Calculated properties

compound	space group	case	theory	remark	result	expt.
tetragonal YOF	P4/nmm	-	DFT-r2SCAN	-	mean atomic volume 12 Å^3/atom	YOF (R-3m): volume = 13.10 Å³/atom (diffraction)
monoclinic ordered Mg0.25Zn0.75Se0.125S0.125Te0.75	Cm	using the Cd2Zn6SeSTe6 cell parameters	DFT-PBEsol	-	electron effective mass 0.11 m_0	-
cubic IrAg	Pm-3m	-	PET-OMat-S (machine-learned potential)	doubtful: the cell is unstable against strain in DFT	elastic constant C11 132.7 GPa; elastic constant C12 188.8 GPa; elastic constant C44 114.2 GPa	-
trigonal ordered NbWS3.5Te0.5	P3m1	-	GFN1-xTB (tight binding)	-	lowest zone-center optical phonon frequency (negative if imaginary) -25.96 cm-1	-